Computed values

We ran DFT-PBEsol on NiCu in R-3m (on the lattice of IrCu) and found that its mean Fermi velocity is 2.923 10⁵ m/s and its largest spin moment on one atom is 0.330 μB.

When NbW in Pm-3m is calculated with WC, the volume is 17 Å³ per atom.

We ran DFT-PBEsol on CaTiO3 in P4mm (on the lattice of PbTiO3) and found that its calculated smallest direct gap is 2.876 eV. In experiments on unstrained CaTiO3 (orthorhombic perovskite, Pnma), the smallest direct gap is 3.5 eV (Gamma-Gamma, approximate).

We ran CHGNet 0.3.0 (machine-learned potential) on vacancy-ordered double perovskite Cs2PtCl6 ((001) in-plane biaxial strain of +0.75%) and found that its energy relative to the unstrained cell is 0.163 meV/atom and its mean in-plane stress, positive in tension is 0.104 GPa.

When Ag2TaNbO6 in R-3 is calculated with DFT-PBE, the energy of formation is -1.9 eV per atom.

When MgSn2O5 in Cmcm (5 GPa) is calculated with mBJ, the calculated smallest direct gap is 3.842 eV.

When Re2MoO9 in P4/mmm is calculated with DFT-PBE, the volume is 14 Å³ per atom.

We ran DFT-PBE on MnRuO3 in R3c ((0001) in-plane biaxial strain of -2%) and found that its lattice constant a is 4.907 Å, its lattice constant c is 14.63 Å, its density is 6.660 g/cm³, its mean distance to the nearest neighbour is 1.947 Å, its shortest distance from O to its first shell of neighbours is 1.925 Å and its longest distance from O to its first shell of neighbours is 2.107 Å.

When WSSe in P-3m1 (under uniaxial strain of -0.75% in the [11-20] direction) is calculated with GFN1-xTB (tight binding), the lowest optical phonon at the zone centre (negative if imaginary) is 23.06 cm⁻¹.

We ran DFT-PBEsol on SiGe3S8 in C2 and found that its hole mass (harmonic mean over directions) is 0.722 m_e.

When cubic CdS in F-43m is calculated with DFT-PBE, the birefringence (extraordinary less ordinary index) is 0.000. In the lab, CdS (P63mc) shows a size of the birefringence of 0.018 (single crystal, at 650 nm).

When Y2TaNbO8 in C2 is calculated with MACE-MPA-0 (machine-learned potential), the volume is 13 Å³ per atom.

We ran DFT-PBE on Tb3Fe3Zn in Cmcm and found that its energy of formation is -0.1 eV per atom.

We ran DFT (r2SCAN) on Hf3Ni4 in R-3 and found that its energy of formation is -0.5 eV per atom.

We ran PET-OMat-S (machine-learned potential) on VMn2 in P-3m1 (remark: without LO-TO splitting) and found that its top optical phonon is 301 cm⁻¹.

When Se in P3121 is calculated with PET-OMat-S+D3(BJ) (machine-learned potential), the volume is 25 Å³ per atom. In the lab, Se (P3121) shows a volume of 27.10 Å³/atom (diffraction).

We ran revPBE on YNbO4 in P21/c (remark: doubtful: the differences between the cells may be largely numerical noise or rounding) and found that its mean electron mass is 0.69 electron masses.

We ran Tersoff (force field) on hexagonal-diamond Ge in P63/mmc (under uniaxial strain of +0.5% in the [11-20] direction) and found that its lowest optical phonon at the zone centre (negative if imaginary) is 110.3 cm⁻¹.

When cubic perovskite LiNbO3 is calculated with hybrid DFT (HSE06), the calculated smallest direct gap is 3.658 eV. In the lab, LiNbO3 (R3c) shows a smallest direct gap of 4.12 eV (optical absorption).

When Si3Ge3N8 in Pm (-0.5% biaxial strain in the (001) plane) is calculated with DFT (LDA), the hole mass (harmonic mean over directions) is 1.225 m_e.

When ZrGeSi2O8 in C2/m ((001) in-plane biaxial strain of +1.6%) is calculated with DFT-PBEsol (remark: doubtful), the mean electron mass is 0.90 electron masses.

When InGa3Sb3As in P3m1 is calculated with DFT-PBE, the volume is 30 Å³ per atom.

We ran DFT-PBE on anatase TiO2 in I41/amd and found that its calculated band gap is 2.1 eV. In the lab, TiO2 (I41/amd) shows a band gap of 3.2 eV (anatase).

We ran DFT-PBE on PbZn2PAs in P4mm and found that its lattice constant a is 4.149 Å, its lattice constant c is 7.016 Å, its density is 6.101 g/cm³ and its mean distance to the nearest neighbour is 2.613 Å.